Calculations on Ta<sub>2</sub>GeC (Immm, no. 71) with r²SCAN yield a ΔE<sub>f</sub> of -0.20 eV per atom.

With r²SCAN, we obtain for Zr<sub>2</sub>CN (P3m1, no. 156) a ΔE<sub>f</sub> of -1.57 eV per atom.

Calculations on CoMo<sub>3</sub> (R-3m, no. 166) with r²SCAN (remark: not the ground state; doubtful: it includes the strain energy of another functional's geometry) yield a ΔE<sub>f</sub> of 0.20 eV per atom.

With r²SCAN, we obtain for LiGaGe-type LiZnSb (under 3 GPa) a volume of 19.2 Å^3/atom.

With PBE+D3(BJ), we obtain for TaSe<sub>2</sub> (P6<sub>3</sub>/mmc, no. 194) a ρλ along the c-axis of 88.46 10⁻¹⁶ Ω m².

Calculations on LuTaO<sub>4</sub> (P-4m2, no. 115) with rSCAN yield a volume of 11.1 Å^3/atom. In experiments on LuTaO4 (P2/c), the volume is 11.92 Å³/atom (diffraction).

With GGA-PBE, we obtain for Li<sub>2</sub>TaNbO<sub>6</sub> (R-3, no. 148) (biaxially strained by +1.5% in the (0001) plane) a volume of 11.1 Å^3/atom.

With r²SCAN+rVV10, we obtain for Cu<sub>2</sub>GaAlO<sub>4</sub> (P-3m1, no. 164) an electron effective mass m* of 0.57 m_0.

Calculations on Ga2NAs (R3m) (+2.25% shear strain between [11-20] and [0001]) with GGA-PBE yield a mean nearest-neighbour (NN) spacing of 2.112 Å, a distance from arsenic to the closest atom in its first coordination shell of 2.361 Å and a longest As bond length in the first coordination shell of 2.485 Å.

With PET-MAD-S 1.6 (machine-learned potential), we obtain for NiAs-type VP (P63/mmc) a volume of 13.3 Å^3/atom. As measured, it has a volume of 13.62 Å³/atom (diffraction).

Calculations on PbHgTe<sub>2</sub> (R-3m, no. 166) with revTPSS yield a N(E) within ~0.2 eV of E<sub>F</sub> of 0.342 states/eV per atom and a Fermi-surface average of v<sub>F</sub> of 6.144 10⁵ m/s.

Calculations on Cd<sub>8</sub>SSe<sub>4</sub>Te<sub>3</sub> (P3m1, no. 156) with PET-OMat-S (machine-learned potential) yield a volume of 31.7 Å^3/atom.

Calculations on BaMnPb<sub>2</sub> (I4/mmm, no. 139) with PET-OMat-S (machine-learned potential) (remark: not the ground state) yield an isotropic shear modulus μ (Hill approximation) of 10.29 GPa, a modulus of elasticity (Hill average) of 27.14 GPa, a C<sub>11</sub> of 47.37 GPa, a C<sub>12</sub> of 19.22 GPa, a C<sub>13</sub> of 15.97 GPa and a C<sub>33</sub> of 32.48 GPa.

Calculations on a 2D form of WMoTe<sub>4</sub> (+0.8% in-plane biaxial strain) with r²SCAN yield a theoretical band-gap energy of 1.04 eV.

Calculations on Au<sub>2</sub>In<sub>2</sub>SSe<sub>3</sub> (C2, no. 5) with LDA (remark: doubtful) yield a direction-averaged hole mass m<sub>h</sub> (harmonic mean) of 0.351 m_0.

With GFN1-xTB (tight binding), we obtain for HfSi<sub>5</sub>C<sub>4</sub>Ge<sub>2</sub> (Pmm2, no. 25) (+1.6% biaxial strain in (100), no Poisson relaxation) a theoretical band-gap energy of 0.00 eV.

Calculations on GaAlO<sub>3</sub> (Cm, no. 8) (biaxially strained by -2% in the (010) plane) with LDA (remark: doubtful) yield a direction-averaged hole mass m<sub>h</sub> (harmonic mean) of 4.073 m_0.

With GGA-PBEsol, we obtain for Cd<sub>3</sub>S<sub>2</sub>Se (I-4m2, no. 119) a frequency of the lowest Γ-point optical mode (negative values denote imaginary frequencies) of 43.02 cm-1.

Calculations on Na<sub>3</sub>OCl (Pm-3m, no. 221) (biaxially strained by -2% in the (001) plane) with LDA (remark: doubtful) yield a frequency of the lowest Γ-point optical mode (negative values denote imaginary frequencies) of 66.54 cm-1.

With GGA-PBE, we obtain for MoCu (R-3m) (on the lattice of NbCu) a N(E) within ~0.2 eV of E<sub>F</sub> of 0.836 states/eV per atom and a Fermi-surface average of v<sub>F</sub> of 5.201 10⁵ m/s.

With AM05, we obtain for CuZn3 (P63/mmc) a N(E) within ~0.2 eV of E<sub>F</sub> of 0.213 states/eV per atom.

With GFN1-xTB (tight binding), we obtain for SnSi4Ge5 (R3m) (-1% biaxial strain in the (11-20) plane) (remark: doubtful: the k-mesh, or the interpolation on it, may be too coarse) a N(E) within ~0.2 eV of E<sub>F</sub> of 0.065 states/eV per atom.

With r²SCAN, we obtain for W3MoSi8 (C2/m) a theoretical band-gap energy of 0.00 eV.

Calculations on tetragonal LLTO (LiLaTi<sub>2</sub>O<sub>6</sub>) with SevenNet-l3i5 (machine-learned potential) yield a bulk modulus B of 178 GPa.

With LDA, we obtain for Sn<sub>2</sub>InN (P6<sub>3</sub>/mmc, no. 194) a frequency of the lowest Γ-point optical mode (negative values denote imaginary frequencies) of -46.48 cm-1.

With GGA-PBEsol, we obtain for Zn<sub>3</sub>S<sub>2</sub>Se (Imm2, no. 44) an isotropic shear modulus μ (Hill approximation) of 32.63 GPa, a modulus of elasticity (Hill average) of 85.34 GPa, a polycrystalline Poisson's ratio ν (Hill average) of 0.307, a v<sub>L</sub> (polycrystal) of 5.027 km/s and a v<sub>t</sub> (polycrystal) of 2.650 km/s.

Calculations on a 2D form of WMoO<sub>4</sub> with LAK yield a conduction band minimum below the vacuum level of 5.47 eV.

With LDA, we obtain for Sn<sub>4</sub>Pb<sub>4</sub>C<sub>5</sub>Ge<sub>3</sub> (P3m1, no. 156) a theoretical band-gap energy of 0.00 eV.

Calculations on MgZn<sub>4</sub>O<sub>5</sub> (R3m, no. 160) (+1% biaxial strain in (0001), no Poisson relaxation) with GGA-PBEsol yield an electron effective mass m* of 0.17 m_0.

Calculations on RuGe (Pm-3m, no. 221) (uniaxial strain ε = -2.4% along [001]) with GGA-PBEsol yield a volume of 13.3 Å^3/atom.

With LDA, we obtain for Ta<sub>2</sub>TiC<sub>3</sub> (Immm, no. 71) a N(E) within ~0.2 eV of E<sub>F</sub> of 0.312 states/eV per atom.

Calculations on NbPBr (P-6m2, no. 187) (biaxially strained by -1% in the (0001) plane) with PBE+D3(BJ) yield a volume of 19.4 Å^3/atom.